## LiZnSbO4 (space group Imma)
HSE06 results
calculated electronic band gap: 3.4 eV

## cubic NaCrTe₂ (space group Fd3̄m)
r2SCAN results
density: 5.28 g cm⁻³
E_compound − E_competing phases: 34 meV/atom
atomization energy per atom: 3.01 eV per atom

## CsCl-type thallium monobromide (space group Pm3̄m)
r2SCAN results
density: 7.39 g cm⁻³
E_compound − E_competing phases: -179 meV/atom
atomization energy per atom: 2.68 eV per atom
measured: density = 7.56 g/cm³ (300 K), cohesive energy = 2.4 eV per atom

## NiNb3N2 (space group P-6m2)
r2SCAN results
density: 8.23 g cm⁻³
E_compound − E_competing phases: 291 meV/atom
atomization energy per atom: 6.30 eV per atom
DOS(EF): 0.83 per eV per atom

## tetragonal K₂MgCd₇ (space group I4/mmm)
r2SCAN results
magnetic moment: 0.0 μB/atom

## triclinic Cs₂Li₂Al₃Cl₁₃ (space group P1)
r2SCAN+rVV10 results
formation energy: -2.0 eV per atom

## monoclinic CuPtAsS₃ (space group P2₁)
r2SCAN results
magnetic moment: 0.0 μB/atom

## monoclinic Eu₂GeO₄ (space group P2₁)
r2SCAN results
density: 6.62 g cm⁻³
atomization energy per atom: 5.41 eV per atom
DOS(EF): 0.07 per eV per atom

## rhombohedral La₃ScO₆ (space group R3)
r2SCAN results
formation energy: -3.7 eV per atom

## monoclinic Sr₂PO₃F₃ (space group Cc)
r2SCAN results
formation energy: -3.5 eV per atom

## monoclinic KSb₂ (space group C2/m)
r2SCAN results
density: 4.32 g cm⁻³
E_compound − E_competing phases: -17 meV/atom
atomization energy per atom: 2.38 eV per atom

## tetragonal rubidium metaperiodate (space group I4₁/a)
rev-vdW-DF2 results
average volume per atom: 19 Å^3/atom
measured: volume = 19.04 Å³/atom (diffraction)

## tetragonal URh₂In (space group I4/mmm)
r2SCAN results
largest local moment: 2.00 Bohr magnetons
magnetization: 0.35 T
magnitude of the spin polarisation P at the Fermi energy: 51 %
lowest energy among non-FM spin configurations, referenced to FM: 60 meV per magnetic atom

## NbCoP (space group P63/mmc)
r2SCAN results
shear modulus G: 95 GPa
Young's modulus of elasticity: 250 GPa

## tetragonal lead(II) selenite (space group P4₁)
r2SCAN results
magnetic moment: 0.0 μB/atom

## rhombohedral BaTi₆S₈ (space group R3̄)
PBE results
formation energy: -1.5 eV per atom